DFT results

Within MACE-MPA-0 (machine-learned potential), Ca2MgRh2 in C2/m, monoclinic is found to have an atomic volume of 22 Å^3/atom.
Within PET-MAD-S 1.6 (machine-learned potential), SrCa4Mg in P4/mmm is found to have an atomic volume of 42 Å^3/atom.
Ir2Pd2CoNi3Si4 in Fmm2 was studied in r2SCAN, where its atomic volume equals 12 Å^3/atom.
Within PBEsol, Cs2WOCl5 in I4mm is found to have an atomic volume of 28 Å^3/atom.
Within mBEEF, ScRhTe in F-43m is found to have an atomic volume of 20 Å^3/atom.
MgPd2Zn in P4/mmm, tetragonal was studied in PBEsol, where its atomic volume equals 14 Å^3/atom.
Within AM05, Cd2SiGeO6 in R3, rhombohedral is found to have an atomic volume of 11 Å^3/atom.
InCuHfSe3 in P21/m was studied in r2SCAN, where its atomic volume equals 24 Å^3/atom.
Within MACE-MPA-0+D3(BJ) (machine-learned potential), KSmPdO3 in C2/m is found to have an atomic volume of 15 Å^3/atom. Experiment gives it a volume of 15.23 Å³/atom (294 K, diffraction).
Within PBEsol, Cs2InCrI6 in Fm-3m, cubic (remark: not the ground state) is found to have an atomic volume of 41 Å^3/atom.
HfCr3Zn2N2 in Cm, monoclinic was studied in MACE-MPA-0 (machine-learned potential), where its atomic volume equals 12 Å^3/atom.
Within r2SCAN, Ba8Zn4N4SbAs2P in Cm, monoclinic is found to have an atomic volume of 27 Å^3/atom.
Ca4Rh4SnSi2GeN4 in Pm was studied in HSE03, where its atomic volume equals 17 Å^3/atom.
Within PET-MAD-S 1.6 (machine-learned potential), PdAsN in P213 is found to have an atomic volume of 14 Å^3/atom.
Within r2SCAN+SOC, BaSrAg8Zn2 in P-6m2, hexagonal is found to have an atomic volume of 22 Å^3/atom.
Rb2CaCl2I2 in I4/mmm was studied in PBEsol, where its atomic volume equals 37 Å^3/atom.
Mg2Hg2TeSe3 in Pm, monoclinic was studied in r2SCAN, where its atomic volume equals 30 Å^3/atom.
NbV2B6 in R-3m, rhombohedral was studied in r2SCAN, where its atomic volume equals 8 Å^3/atom.
Within r2SCAN+SOC, Sc5PtIn4 in P4/mmm, tetragonal is found to have an atomic volume of 21 Å^3/atom.
ZrTiAg in I4mm, tetragonal was studied in r2SCAN, where its atomic volume equals 19 Å^3/atom.
Ta2Ir5RuSi4 in I4/mmm, tetragonal was studied in HISS, where its atomic volume equals 13 Å^3/atom.
Within r2SCAN, Pb4SnSe2Te3 in C2/m, monoclinic is found to have an atomic volume of 32 Å^3/atom.
PtPd3Au2 in P4/mmm, tetragonal was studied in MACE-MPA-0 (machine-learned potential), where its atomic volume equals 16 Å^3/atom.
TmFe4Si2 in P4_2/mnm, tetragonal was studied in PBEsol, where its atomic volume equals 13 Å^3/atom.